mBJ gives monoclinic Na2AlInSi4O12 (#5) a mean electron effective mass of 0.54 electron masses. In the lab, GaN (P63mc) shows an electron mass of 0.2 m_e. r2SCAN+D3(BJ)-ATM gives wurtzite GaN (P63mc) a mean electron effective mass of 0.19 electron masses. optB88-vdW predicts that monoclinic YScInN3 (#12) has a mean electron effective mass of 0.39 electron masses. PBE+D3(BJ) gives rhombohedral BiSbSTe2 (#160) (under biaxial strain of -1% in the (0001) plane) (remark: doubtful) a mean electron effective mass of 0.28 electron masses. DFT (r2SCAN) predicts that anti-Ruddlesden-Popper Sr4Sb2O (I4/mmm) has a mean electron effective mass of 0.24 electron masses. As measured, unstrained CuI (F-43m) has an electron mass of 0.3 m_e (quoted handbook value). DFT (r2SCAN) predicts that zinc-blende CuI (under biaxial strain of -0.75% in the (111) plane) has a mean electron effective mass of 0.18 electron masses. DFT (PBE) gives rhombohedral ScY2InO6 (#146) a mean electron effective mass of 0.48 electron masses. DFT (PBEsol) gives monoclinic Ga4Al2SbPAs4 (#5) (under biaxial strain of -2% in the (001) plane) a mean electron effective mass of 0.07 electron masses. vdW-DF predicts that tetragonal CdHgI4 (#115) has a mean electron effective mass of 0.29 electron masses. When unstrained SiC (α, P63mc) is measured, the electron mass is 0.62 m_e (weighted average over directions). DFT (PBEsol) gives 39R-SiC (+4.5% biaxial strain in (0001), no Poisson relaxation) a mean electron effective mass of 0.44 electron masses. SCAN predicts that a 2D sheet of W2SSe3 (εyy = +3%, other strain components zero, y in-plane and ⊥ shortest lattice vector) has a mean electron effective mass of 0.28 electron masses. LAK predicts that orthorhombic Pb2HfTiO6 (#25) (remark: doubtful) has a mean electron effective mass of 1.32 electron masses.